Calculated properties

When Sc3GeSe2 in Immm (-1.5% uniaxial strain along [100]) is calculated with MACE-MPA-0 (machine-learned potential), the cell volume per atom is 20.5 Å³ per atom.
We ran PET-OMat-S (machine-learned potential) on Li6OTe2 in P-3m1 and found that its cell volume per atom is 16.5 Å³ per atom.
We ran MACE-MPA-0 (machine-learned potential) on TaNi2P2 in P-3m1 and found that its cell volume per atom is 13.5 Å³ per atom.
We ran SCAN+rVV10 on TaMoAs2 in Imm2 (under biaxial strain of +2% in the (100) plane) and found that its cell volume per atom is 16.8 Å³ per atom.
We ran r2SCAN+D3(BJ) on Sc3As2S in Immm (at 20 GPa) and found that its cell volume per atom is 16.5 Å³ per atom.
When CaMg3Au4 in P4/mmm is calculated with PET-MAD-S 1.6 (machine-learned potential), the cell volume per atom is 19.2 Å³ per atom.
We ran HSE06 on Sc2Co in I4/mcm and found that its cell volume per atom is 18.5 Å³ per atom. In the lab, it shows a volume of 19.04 Å³/atom (diffraction).
We ran PET-OMAD-S (machine-learned potential) on SrRu2Si2 in I4/mmm and found that its cell volume per atom is 17.6 Å³ per atom.